We ran PET-OMAD-S (machine-learned potential) on rhombohedral B$_{2}$PSb (space group R3m) and found that its atomic volume is 14.6 Å³ per atom. We ran PET-OMAD-S (machine-learned potential) on monoclinic TiAu$_{6}$In intermetallic (space group C2/m) and found that its atomic volume is 17.2 Å³ per atom. We ran HSE06 on tetragonal lithium niobium oxide Li$_{3}$NbO$_{4}$ (space group I4/mmm) and found that its atomic volume is 8.9 Å³ per atom. In the lab, Li3NbO4 (C2/m) shows a volume of 9.48 Å³/atom (300 K, diffraction). We ran PBEsol on cubic WCo$_{7}$ intermetallic (space group Fm$\bar{3}$m) (under biaxial strain of +1% in the (001) plane) and found that its atomic volume is 10.9 Å³ per atom. When tetragonal FeCo$_{2}$Ni intermetallic (space group I4/mmm) is calculated with PBEsol, the atomic volume is 10.6 Å³ per atom. When cubic TiTaNbCo intermetallic (space group F$\bar{4}$3m) is calculated with rSCAN, the atomic volume is 15.3 Å³ per atom. We ran PET-OMAD-S (machine-learned potential) on CsRbHgTe (space group P4/nmm) and found that its atomic volume is 40.3 Å³ per atom. When C12H8Br2AuN4 (space group P-1) (at 5 GPa) is calculated with r2SCAN+D3(BJ), the atomic volume is 10.3 Å³ per atom. When monoclinic In$_{2}$HfSiO$_{7}$ (space group Cm) (-0.8% uniaxial deformation along [001]) is calculated with PBEsol, the atomic volume is 13.4 Å³ per atom. We ran r2SCAN+D3(BJ)-ATM on C5H11NO5 (space group Cc) (at 2 GPa) and found that its atomic volume is 7.5 Å³ per atom. As measured, C5H11NO5 (Cc) at ambient pressure has a volume of 8.36 Å³/atom (122 K, diffraction). When Zn2SeTe (space group R3m) (R3m order with 38% unlike pairs) is calculated with r2SCAN, the atomic volume is 25.6 Å³ per atom. We ran WC on monoclinic CsKMgPb intermetallic (space group P2$_{1}$/m) and found that its atomic volume is 42.7 Å³ per atom. When rhombohedral copper chromium telluride CuCrTe$_{2}$ (space group R$\bar{3}$m) (pressure: 8 GPa) is calculated with PBEsol, the atomic volume is 20.8 Å³ per atom. We ran r2SCAN on PtZn2Ge (space group P63/mmc) and found that its atomic volume is 15.9 Å³ per atom. We ran LDA on tetragonal rubidium manganese chloride RbMnCl$_{3}$ (space group P4/mbm) (spin-parallel state) and found that its atomic volume is 23.5 Å³ per atom. We ran r2SCAN on triclinic tantalum niobium oxide Ta$_{3}$NbO$_{10}$ (space group P1) (-3% uniaxial deformation along [100]) and found that its atomic volume is 11.9 Å³ per atom. When TiNi6As (space group P4/mmm) is calculated with r2SCAN, the atomic volume is 11.3 Å³ per atom. When tetragonal PdAgSn$_{4}$ intermetallic (space group P4/mmm) is calculated with HSE06, the atomic volume is 24.1 Å³ per atom. We ran PET-MAD-S 1.6 (machine-learned potential) on Mg4CdHgSn2Se8 (space group Pm) and found that its atomic volume is 28.2 Å³ per atom. We ran r2SCAN on tetragonal hafnium zirconium titanium oxide Hf$_{2}$ZrTiO$_{8}$ (space group P$\bar{4}$2m) and found that its atomic volume is 10.7 Å³ per atom. We ran GFN1-xTB (tight binding) on hexagonal tungsten molybdenum selenide W$_{2}$MoSe$_{6}$ (space group P$\bar{6}$m2) (pressure: 0.5 GPa) and found that its atomic volume is 19.5 Å³ per atom. We ran PBEsol on tetragonal lithium copper bismuth sulfide Li$_{2}$CuBiS$_{4}$ (space group I$\bar{4}$2m) and found that its atomic volume is 21.0 Å³ per atom. When triclinic C$_{6}$H$_{8}$O$_{4}$ (space group P1) (pressure: 4 GPa) is calculated with r2SCAN+D3(BJ), the atomic volume is 7.3 Å³ per atom. We ran SevenNet-l3i5+D3(BJ) (machine-learned potential) on tetragonal SrSb$_{4}$O$_{6}$Br$_{2}$ (space group I4/mmm) (under biaxial strain of +0.75% in the (001) plane) and found that its atomic volume is 17.7 Å³ per atom. When tetragonal Nb$_{3}$TaMo$_{4}$ intermetallic (space group P4/mmm) is calculated with r2SCAN, the atomic volume is 16.7 Å³ per atom. We ran HSE06 on trigonal sodium barium vanadium fluoride NaBaVF$_{6}$ (space group P312) and found that its atomic volume is 16.6 Å³ per atom. When tetragonal W$_{6}$PtRh intermetallic (space group P4/mmm) is calculated with r2SCAN, the atomic volume is 15.5 Å³ per atom. We ran r2SCAN+D3(BJ) on trigonal tin bismuth telluride SnBiTe$_{3}$ (space group P$\bar{3}$1m) and found that its atomic volume is 36.2 Å³ per atom. We ran r2SCAN on Cd5HgS5Se (space group Cm) and found that its atomic volume is 26.1 Å³ per atom. When monoclinic platinum gold oxide PtAuO$_{2}$ (space group P2/m) (-3% uniaxial deformation along [001]) is calculated with SevenNet-0 (machine-learned potential), the atomic volume is 14.5 Å³ per atom. When TiPt2S3Se3 (space group P3m1) is calculated with r2SCAN+D3(BJ), the atomic volume is 20.3 Å³ per atom. When rhombohedral yttrium titanium nitride Y$_{5}$Ti$_{3}$N$_{8}$ (space group R$\bar{3}$m) is calculated with PET-MAD-S 1.6 (machine-learned potential), the atomic volume is 12.6 Å³ per atom.